First-principles data

With DFT-r2SCAN, we obtain for K3Tb(PO4)2 (P21/m) (remark: without LO-TO splitting) a highest zone-center phonon frequency of 1108 cm-1.
With DFT-r2SCAN, we obtain for Lu2SiO5 (P21/c) (remark: without LO-TO splitting) a highest zone-center phonon frequency of 1012 cm-1.
Calculations on the Ni-Cu compound NiCu7 (Fm-3m) with DFT-r2SCAN (remark: without LO-TO splitting) yield a highest zone-center phonon frequency of 268 cm-1.
Calculations on CsAlF4 (cesium aluminum fluoride) (P-62m) with DFT-r2SCAN (remark: without LO-TO splitting) yield a highest zone-center phonon frequency of 695 cm-1.
Calculations on CdAsP (I212121) with DFT-r2SCAN (remark: without LO-TO splitting) yield a highest zone-center phonon frequency of 365 cm-1.
Calculations on sodalite-type Sr4Al6WO16 (I-43m) with DFT-r2SCAN (remark: has imaginary modes; without LO-TO splitting) yield a highest zone-center phonon frequency of 997 cm-1.
Calculations on HgCdS2 (mercury cadmium sulfide) (Pmn21) with r²SCAN+rVV10 (remark: without LO-TO splitting) yield a highest zone-center phonon frequency of 297 cm-1.
Measurements on ErMnO3 (P63cm) find a highest zone-centre phonon of 683 cm⁻¹ (polycrystal, 300 K, Raman). With r²SCAN+U, we obtain for perovskite ErMnO3 (remark: without LO-TO splitting) a highest zone-center phonon frequency of 626 cm-1.